spinel CoCr2O4 (No. 227) by BEEF-vdW -> net magnetization 0.43 Bohr magnetons per atom; vs experimental value: saturation moment per atom = 0.01143 μB (normal cubic spinel, single crystal, magnetometry)
tetragonal CoGa3 (No. 136) by revPBE+D3 -> net magnetization 0.00 Bohr magnetons per atom
L12 LuPt3 (No. 221) by MS2 -> net magnetization 0.00 Bohr magnetons per atom
cubic MnPd (No. 221) by OFR2 (remark: in its own antiferromagnetic order) -> net magnetization 0.00 Bohr magnetons per atom
Cr2GeC MAX phase by AM05 -> net magnetization 0.00 Bohr magnetons per atom
rhombohedral Bi2MnTe4 (No. 166) by rev-vdW-DF2 (remark: in its own antiferromagnetic order) -> net magnetization 0.00 Bohr magnetons per atom
Cr3Si (Pm-3n) by BEEF-vdW -> net magnetization 0.00 Bohr magnetons per atom
antiperovskite MgNi3C by HSEsol -> net magnetization 0.17 Bohr magnetons per atom
cubic Laves phase YFe2 by r2SCAN+D4 -> net magnetization 1.23 Bohr magnetons per atom; vs experimental value: saturation moment per atom = 0.9333 μB
pyrite FeS2 (No. 205) by vdW-DF2 -> net magnetization 0.00 Bohr magnetons per atom
spinel HgCr2S4 by r2SCAN+D4 -> net magnetization 0.86 Bohr magnetons per atom; vs experimental value: saturation moment per atom = 0.764 μB (spinel)
9R-BaRuO3 (No. 166) by BEEF-vdW (remark: in its own antiferromagnetic order) -> net magnetization 0.00 Bohr magnetons per atom; vs experimental value: BaRuO3 (3C cubic perovskite, Pm-3m): saturation moment per atom = 0.16 μB
tetragonal Mn2Sb by AM05 (remark: in its own antiferromagnetic order) -> net magnetization 0.00 Bohr magnetons per atom; vs experimental value: net moment = 0.58 μB/atom (roughly, on a bulk sample)
tetragonal Na2Ti2Sb2O (No. 139) by vdW-DF2 (remark: in its own antiferromagnetic order) -> net magnetization 0.00 Bohr magnetons per atom
L12-ordered Fe3Pt by DFT-PBE -> net magnetization 2.13 Bohr magnetons per atom; vs experimental value: saturation moment per atom = 2.15 μB
monoclinic CuCd(SeO3)2 (No. 14) by RPBE (remark: it relaxed far from the starting structure; in its own antiferromagnetic order) -> net magnetization 0.00 Bohr magnetons per atom
spinel NiCr2O4 (No. 227) by BLYP -> net magnetization 0.57 Bohr magnetons per atom; vs experimental value: saturation moment per atom = 0.0471 μB (spinel, 4 K)
orthorhombic LuCoC2 (No. 38) by r2SCAN+rVV10 -> net magnetization 0.00 Bohr magnetons per atom
monoclinic LiCrGe2O6 (No. 14) by HSEsol -> net magnetization 0.30 Bohr magnetons per atom
monoclinic K3GdF6 (No. 14) by r2SCAN+D4 -> net magnetization 0.70 Bohr magnetons per atom
fcc Ir (Fm-3m) by revTPSS -> net magnetization 0.00 Bohr magnetons per atom
211 MAX phase Cr2AlC by rVV10 (remark: in its own antiferromagnetic order) -> net magnetization 0.00 Bohr magnetons per atom
hexagonal Zr5Ge3 (No. 193) by r2SCAN0 -> net magnetization 0.00 Bohr magnetons per atom
CrOCl (Pmmn) by vdW-DF2 (remark: in its own antiferromagnetic order) -> net magnetization 0.00 Bohr magnetons per atom
FeSi-type CrSi by r2SCAN+D4 -> net magnetization 0.30 Bohr magnetons per atom
hexagonal Pt2B (No. 194) by PBE0 -> net magnetization 0.07 Bohr magnetons per atom
Nb3Ir (Pm-3n) by PBE+D3 -> net magnetization 0.00 Bohr magnetons per atom
monoclinic TaCl3 (No. 12) by hybrid DFT (HSE06) -> net magnetization 0.00 Bohr magnetons per atom
half-Heusler MnIrSn by optB88-vdW (remark: in its own antiferromagnetic order) -> net magnetization 0.00 Bohr magnetons per atom
tetragonal Pb2MnO4 (No. 114) by RPBE (remark: in its own antiferromagnetic order) -> net magnetization 0.00 Bohr magnetons per atom
cubic RbOs2O6 (No. 227) by DFT-PBE -> net magnetization 0.00 Bohr magnetons per atom
alpha-Cr by r2SCAN+D3 (remark: in its own antiferromagnetic order) -> net magnetization 0.00 Bohr magnetons per atom